First-principles data

1. CaMgHf₂P₄ (P4/mmm): DFT-PBE density of states within about 0.2 eV of the Fermi level 0.235 states/eV per atom, shear modulus (Hill average) 60.16 GPa, Young's modulus (Hill average) 149.7 GPa, elastic constant C11 216.2 GPa, elastic constant C12 32.05 GPa, elastic constant C13 36.38 GPa
2. IrCo$_2$Pt (I-4m2), -1% biaxial strain in the (100) plane: DFT-PBEsol magnetic moment 0.74 μB/atom
3. Ge$_2$As$_2$STe$_4$ (Cm): PET-OMAD-S (machine-learned potential) (remark: without LO-TO splitting) highest zone-center phonon 239 cm-1
4. olivine Mg$_2$SiO$_4$: DFT-PBEsol (remark: without LO-TO splitting) highest zone-center phonon 965 cm-1 [experiment: highest zone-centre phonon = 987 cm⁻¹ (single crystal, infrared reflectivity)]
5. ordered Ge$_{0.5}$Si$_{0.5}$O$_2$ (Cmmm), -1.5% biaxial strain in the (001) plane: PET-OMat-S (machine-learned potential) lowest optical phonon at the zone centre (negative if imaginary) 170.2 cm⁻¹
6. Cd2ZnCl6 (C2/m), +1.6% biaxial strain in the (010) plane, other dimensions held: optB86b-vdW electron effective mass 0.38 m_e
7. AuInSe2 (P3m1): DFT-PBE elastic constant C33 29.93 GPa, elastic constant C44 5.06 GPa
8. alarsite (AlAsO$_4$), on the lattice of AlPO4: HSE06@PBE calculated smallest direct gap 6.359 eV
9. ordered Cs$_{0.5}$Rb$_{0.5}$I$_4$ (Pc): DFT-HSE06 calculated smallest direct gap 2.685 eV
10. MnCoFe$_2$ (C2/m), +1.12% shear strain between [100] and [010]: DFT-PBEsol (remark: doubtful) mean distance to the nearest neighbour 2.430 Å, shortest distance from Co to its first shell of neighbours 2.430 Å, longest distance from Co to its first shell of neighbours 2.459 Å
11. AuVO$_2$ (R-3m), +2.25% uniaxial strain along [0001]: rVV10 magnetic moment 0.25 μB/atom
12. SrHBr (P4/nmm): PBE+D3(BJ) volume 21.2 Å³/atom [experiment: volume = 21.99 Å³/atom (diffraction)]
13. H2CdGeO4 (Pm), -1% biaxial strain in the (001) plane: DFT-PBE calculated smallest direct gap 1.581 eV
14. ScRh$_6$C$_2$Se$_2$ (Pm): PET-MAD-S 1.6 (machine-learned potential) lowest optical phonon at the zone centre (negative if imaginary) 50.76 cm⁻¹
15. Ag$_2$In (Pmm2): SCAN density of states within about 0.4 eV of the Fermi level 0.288 states/eV per atom
16. Au$_3$In$_4$Sn$_2$ (P-3m1), +2.25% uniaxial strain along [0001]: DFT-PBEsol volume 23.9 Å³/atom